Calculated properties

Compound & Space group & Case & lab value & Theory & Remark & Mean atomic volume [A^3/atom] \\
\hline
FeSi-type cobalt monosilicide & - & - & - & GGA-PBE & - & 11.0 \\
hexagonal Ti₅Ge₃ & P6₃/mcm & +2% biaxial strain in the (0001) plane & unstrained Ti5Ge3 (P63/mcm): volume 16.06 Å³/atom (diffraction) & GGA-PBEsol & - & 16.2 \\
δ-WN & P-6m2 & +1.2% uniaxial strain along [1-100] & unstrained WN (P-6m2): volume 10.23 Å³/atom (diffraction) & GGA-PBEsol & - & 10.2 \\
orthorhombic Re₂YSiC & Cmcm & +2% biaxial strain in the (001) plane & - & GGA-PBE & - & 16.0 \\
tetragonal LiKTe & P4/nmm & +1.5% biaxial strain in the (001) plane & unstrained LiKTe (P4/nmm): volume 30.12 Å³/atom (diffraction) & DFT-LDA & - & 27.8 \\
monoclinic Ta₃SbN₄O₄ & Cm & - & - & rSCAN & - & 13.5 \\
tetragonal AlCo₂Ti & P4/mmm & -4.5% uniaxial strain along [001] & - & EAM (force field) & doubtful: it relaxed to a cell whose proportions differ from the given one's by over 8% & 13.9 \\
orthorhombic NbVO₄ & Cmmm & +1.2% biaxial strain in the (001) plane & - & GGA-PBEsol & - & 10.9 \\